First-principles data

| crystal | space group | case | measured | theory | remark | result |
|---|---|---|---|---|---|---|
| molybdic oxide (MoO3) | P-421m, #113 | - | MoO3 (orthorhombic alpha-MoO3, Pnma): band gap 3.2 eV | hybrid DFT (HSE06) | - | calculated band gap 2.20 eV |
| Ti3Ru2Mg3 | P-62m, #189 | - | - | DFT (r2SCAN) | - | density of states within about 0.2 eV of the Fermi level 0.814 states/eV per atom |
| LiCo2SbSe4 | I-42m, #121 | -0.5% equibiaxial strain in (001) | - | DFT (r2SCAN) | - | lattice constant a 5.435 Å; lattice constant c 12.00 Å; density 5.271 g/cm³; mean distance to the nearest neighbour 2.361 Å; shortest distance from Sb to its first shell of neighbours 2.711 Å; longest distance from Sb to its first shell of neighbours 2.711 Å |
| TiMnRh2 | P4/mmm, #123 | - | - | PET-OMat-S (machine-learned potential) | not the ground state | lowest optical phonon at the zone centre (negative if imaginary) 133.1 cm⁻¹ |
| B2 plutonium selenide | - | - | PuSe (Fm-3m): volume 24.05 Å³/atom (diffraction) | SevenNet-0 (machine-learned potential) | - | volume 23.3 Å³ per atom |
| Mg2ZnHgSSe3 | Pm, #6 | under 1 GPa | - | hybrid DFT (HSE06) | - | longest distance from S to its first shell of neighbours 2.566 Å; change in volume -1.738 % |
| Mg3Zn3S5Se | P1, #1 | - | - | DFT (r2SCAN) | - | hole mass (harmonic mean over directions) 0.576 m_e |
| W2FePt9 | P4/mmm, #123 | - | - | DFT (r2SCAN) | - | net magnetic moment 0.17 μB per atom |
| BaSrGe2Se4 | P2/m, #10 | - | - | PET-MAD-S 1.6 (machine-learned potential) | - | shear modulus (Hill average) 30.48 GPa; Young's modulus (Hill average) 75.96 GPa; Poisson's ratio (Hill average) 0.246; longitudinal speed of sound in a polycrystal 4.227 km/s; transverse speed of sound in a polycrystal 2.453 km/s; elastic Debye temperature 266.5 K |
| Ti2InN | R-3m, #166 | - | - | hybrid DFT (HSE06) | - | volume 14.1 Å³ per atom |
| Ga5Al3Se5S3 | P3m1, #156 | under 4.5 GPa | - | TASK | - | mean electron effective mass 0.72 electron masses |
| CrMoSi2C4 | P3m1, #156 | in the NbMoSi2C4 lattice | - | DFT-PBEsol | - | density of states within about 0.4 eV of the Fermi level 0.345 states/eV per atom; spin polarisation near the Fermi level 23.19 %; largest spin moment on one atom 1.940 μB |